DFT results

* Hf2MoAu (space group P4/mmm): HSEsol theoretical energy gap 0.00 eV
* GaSF (space group R3m, no. 160), 8 GPa: DD-RSH-CAM theoretical energy gap 6.00 eV
* Rb₂SnAs₂ (space group Ibam, no. 72): HSE theoretical energy gap 1.47 eV
* zinc-blende GaSb (space group F-43m): TPSSh theoretical energy gap 0.69 eV [experimental value: band gap 0.7 eV (ZnS type, 298 K)]
* RbCaSbI₆ (space group P312, no. 149), +1.5% equibiaxial strain in (0001), other strain components zero: SG4 theoretical energy gap 2.69 eV
* ZrTiAs₂O (space group C2/m, no. 12): r²SCAN theoretical energy gap 0.00 eV
* ScMo₅ (space group C2/m, no. 12), 6 GPa: PBEsol+DMFT theoretical energy gap 0.00 eV
* ordered CdS₀.₂Te₀.₈ (space group Imm2, no. 44): DSH theoretical energy gap 1.61 eV
* chalcopyrite copper aluminum ditelluride, (001)-plane biaxial strain: -0.8%: HSE theoretical energy gap 2.27 eV [experimental value: unstrained CuAlTe2 (chalcopyrite, I-42d): band gap 2.06 eV (300 K)]
* Sn₂PbGeSe₂Te₂ (space group Pm, no. 6), (001)-plane biaxial strain: -0.8%: HSE theoretical energy gap 0.44 eV
* AcAg2BS4 (space group I222): DD-PBE0 theoretical energy gap 1.54 eV
* CaLaPdCu (space group Amm2, no. 38): PBEsol+SOC theoretical energy gap 0.00 eV
* MgZn₂O₃ (space group P3m1, no. 156), +4.5% equibiaxial strain in (0001), other strain components zero: DFT-LDA theoretical energy gap 1.08 eV [experimental value: MgZn2O3 (alloy, P63mc): band gap 3.99 eV (film, optical transmission)]
* Sr₂CaInC (space group P4/mmm, no. 123): HSE theoretical energy gap 0.00 eV
* LaPtBr (space group P3̄m1, no. 164): HSE06+D3(BJ) theoretical energy gap 1.52 eV
* potassium tantalate (space group Pm3̄m, no. 221): WC theoretical energy gap 2.12 eV [experimental value: band gap 3.57 eV (cubic perovskite, electroreflectance)]
* LiSeSbS (space group Pm, no. 6), in the unit cell of LiSeAsS: vdW-DF2 theoretical energy gap 0.00 eV
* YHf₂TaO₈ (space group I4̄m2, no. 119), in the unit cell of YGe₂TaO₈: GAM theoretical energy gap 3.54 eV
* Y₄RuZn₃ (space group P4/mmm, no. 123), in the unit cell of Y₄RuCu₃: WC theoretical energy gap 0.00 eV
* LiCa₂AsO (space group P4/mmm, no. 123): AM05 theoretical energy gap 0.35 eV
* ZnCuP₂O₇ (space group P1, no. 1): HISS theoretical energy gap 4.85 eV
* TiS2 (space group Pa-3): r²SCAN theoretical energy gap 0.00 eV [experimental value: TiS2 (C6, P-3m1): optical gap 0.7 eV (298 K, Ti1+xS2, x near 0)]
* SrCa₂Au₃ (space group P4/mmm, no. 123), in the unit cell of SrCa₂Zn₃: GGA-PBEsol theoretical energy gap 0.00 eV
* Ru₃CuAl₂ (space group P3m1, no. 156), in the unit cell of Ag₃CuAl₂: HSE12s+SOC theoretical energy gap 0.00 eV
* delta′-NbN (space group P63/mmc), +1.5% uniaxial strain along [1-100], other dimensions held: MN15-L theoretical energy gap 0.00 eV [experimental value: unstrained NbN (Fm-3m): band gap 0 eV (a metal, no gap)]
* Hf₂ZrSnSe₈ (space group P3m1, no. 156), +1.2% [112̄0]/[0001] shear strain: r2SCAN+D3(BJ) theoretical energy gap 0.66 eV
* Ti₄IrAg (space group P4/mmm, no. 123), 2 GPa: r²SCAN theoretical energy gap 0.00 eV
* Mg5ZnTe6 (space group P-31m): HISS+SOC theoretical energy gap 0.52 eV
* wurtzite BeO (space group P63mc), +2% uniaxial strain along [1-100], other dimensions held: HISS theoretical energy gap 10.59 eV [experimental value: unstrained BeO (wurtzite, P63mc): band gap 10.6 eV]
* BaVO₂ (space group R3̄m, no. 166): HSEsol (remark: not the ground state; doubtful) theoretical energy gap 0.48 eV
* Ba₂Ag₂Al (space group Immm, no. 71), in the unit cell of Sr₂Ag₂Al: HSE theoretical energy gap 0.00 eV
* seleninyl fluoride (space group P2₁/m, no. 11), 4 GPa: HSE06+D3 theoretical energy gap 5.37 eV